Computed values

| Compound | Space group | System | Theory | Remark | Result | observed |
|---|---|---|---|---|---|---|
| SrPt4Ga2Al | R-3m | sodium substituting for strontium (NaSr), 1 in every 4 substituted | r2SCAN+SOC | doubtful: it includes the strain energy of another functional's geometry | energy of substitution 1.91 eV | - |
| Pt2AgZn2 | P4/mbm | - | DFT-r2SCAN | - | DOS within ~0.2 eV of EF 0.241 states/eV per atom | - |
| ordered Zr2Ge0.5Si0.5 | P4/mcc | - | DFT-HSE06 | - | calculated bandgap 0.00 eV | - |
| TaMoN | P4/nmm | Cr substituting for Mo, 1 in 8 | DFT-PBEsol | - | DOS within ~0.4 eV of EF 0.293 states/eV per atom | - |
| Bi2Sb4Se3Te6 | Cm | 2D form, layer number N = 1 | r2SCAN+D3(BJ)-ATM | doubtful | directionally averaged hole effective mass (harmonic mean) 0.443 mₑ | - |
| ZrSnS4 | C2/m | - | TASK | doubtful: differences from other cells or methods may come from unequal k-meshes, smearings or other settings | CBM effective mass 0.91 mₑ | - |
| Ag2GaBO4 | I-4 | - | DFT-PBEsol | doubtful | average high-frequency dielectric constant 5.365; zero-frequency electronic refractive index (directional average) 2.316 | - |
| CrRh2 | - | (001) thin film, slab thickness of about 11 Å | DFT-PBEsol | - | net magnetization 0.54 Bohr magnetons per atom | - |
| Cd4HgS4Te(100) surface | Imm2 | 6.4 Å thick film | DFT-HSE06 | - | electron affinity 3.95 eV | - |
| La4Rh3 | I-43d | neutral La interstitial, 28-atom cell, Rh-rich | DFT-HSE06 | doubtful: it includes the strain energy of another functional's geometry | formation energy E_f 3.78 eV | - |
| InGa4AlSb6 | P2 | neutral antisite indium on the gallium sublattice (InGa) (site 2 of 2), 24-atom supercell, referenced to the pure elements | DFT-HSE06 | doubtful: it includes the strain energy of another functional's geometry | formation energy E_f 0.16 eV | - |
| TiNiO3 | R3c | - | DFT-PBEsol | not the ground state | mean atomic volume 9.8 Å³ per atom | TiNiO3 (R-3): volume = 10.11 Å³/atom (diffraction) |
| Ba6Ga2O | P21/c | La substituting for Ba (site 1 of 3), 1 in 24 | DFT-r2SCAN | - | energy of substitution -0.22 eV | - |
| In3Ga2As4Sb | R3m | mercury substituting for gallium (HgGa) (site 2 of 2), 1 in every 8 substituted | DFT-PBEsol | doubtful | net magnetic moment of the simulation cell (spin only) 0.383 μ_B; largest local spin magnetic moment μ_spin 0.036 μ_B | - |
| Y5ScCu4(110) surface | P4/mmm | 9.7 Å thick film | HISS | doubtful: it includes the strain energy of another functional's geometry | surface energy per unit area 1.09 J m-2 | - |
| CaYAuAg | F-43m | cadmium substituting for gold (CdAu), 1 in every 8 substituted | DFT-PBEsol | - | DOS within ~0.4 eV of EF 0.663 states/eV per atom | - |
| RbVO3 | Pbcm | (010) surface, 11.3 Å film | mBEEF | - | electron affinity 3.41 eV | - |
| RhCo3Pt2 | P-3m1 | - | PET-OMat-S (machine-learned potential) | - | C44 81.45 GPa; VRH Poisson's ratio 0.256; isotropic aggregate VP 4.718 km s⁻¹; isotropic aggregate VS 2.703 km s⁻¹; θD^el 377.0 K | - |
| NbMo3Se4Te4 | P3m1 | chromium substituting for molybdenum (CrMo) (next to 6 Se), 1 in every 9 substituted | DFT-HSE06 | - | largest local spin magnetic moment μ_spin 2.822 μ_B | - |
| AlVO4 | Cmcm | - | MACE-MPA-0 (machine-learned potential) | - | arithmetic mean of the Voigt and Reuss shear moduli 62.01 GPa; Young's modulus (Voigt–Reuss–Hill average) 155.4 GPa; highest Γ-point phonon frequency of the simulation cell 928.4 cm⁻¹; VRH Poisson's ratio 0.253; isotropic aggregate VP 7.380 km s⁻¹; isotropic aggregate VS 4.243 km s⁻¹ | - |
| Ga4TeSeS2 | Cm | - | DFT (LDA) | doubtful | CBM effective mass 0.15 mₑ | - |
| Li2PdI6 | - | potassium substituting for lithium (KLi) in a sheet, 1 in every 8 substituted | DFT-HSE06 | - | electron affinity 5.28 eV | - |
| Heusler TiCu2Al | - | magnesium substituting for aluminum (MgAl), 1 in every 8 substituted | HISS | - | DOS within ~0.4 eV of EF 0.296 states/eV per atom | - |
| CaSb2F12 | C2 | - | r2SCAN+D3(BJ) | - | calculated lowest direct bandgap 5.869 eV | - |
| Zr3V3C | Fd-3m | - | HISS | - | DOS within ~0.4 eV of EF 0.962 states/eV per atom | - |
| Mg2AuIn | P4/mmm | neutral vacancy on the gold sublattice (VAu), supercell of 32 atoms | DFT-HSE06 | - | DOS within ~0.4 eV of EF 0.306 states/eV per atom | - |
| Hf2ZrS4Se2 | P1 | scandium substituting for zirconium (ScZr), 1 in every 4 substituted | r2SCAN+D3(BJ) | - | energy of substitution 0.36 eV | - |
| Cd5SeTe4 | I-4m2 | (100) surface, 4.5 Å film | DFT-PBEsol | - | ionization energy 5.37 eV | - |
| Hf3Ta2S2Se8 | P1 | iodine substituting for selenium (ISe) (site 1 of 8), 1 in every 16 substituted | rVV10 | - | DOS within ~0.4 eV of EF 0.284 states/eV per atom | - |
| NiCuSn4 | P4/mmm | Al substituting for Sn, 1 in 16 | DFT-HSE06 | - | energy of substitution -0.36 eV | - |
| LaYRu2Pb2Si2 | P-1 | - | SG4 | - | DOS within ~0.4 eV of EF 0.429 states/eV per atom | - |
| MgYIn | P-62m | - | DFT (LDA) | - | DOS within ~0.4 eV of EF 0.337 states/eV per atom | - |